We ran PET-OMAD-S (machine-learned potential) on Ba$_{2}$Sc$_{2}$AsP (space group Imma, orthorhombic) and found that its formation energy is -0.94 eV per atom.
When SrMgIn$_{2}$Al (space group I$\bar{4}$m2, tetragonal) is calculated with PET-OMAD-S (machine-learned potential), the shear modulus (Hill average) is 23.75 GPa, the Young's modulus (Hill average) is 59.83 GPa, the elastic constant C11 is 61.88 GPa, the elastic constant C12 is 30.67 GPa, the elastic constant C13 is 26.42 GPa and the elastic constant C33 is 84.44 GPa.
We ran r²SCAN on CaC2-III (space group C2/m) and found that its lowest optical phonon at the zone centre (negative if imaginary) is 95.08 cm⁻¹.
When C54 titanium digermanide (space group Fddd, orthorhombic) (uniaxial strain ε = -1% along [001]) is calculated with HSE, the volume is 15.6 Å³ per atom. Experiment gives unstrained TiGe2 (Fddd) a volume of 15.97 Å³/atom (diffraction).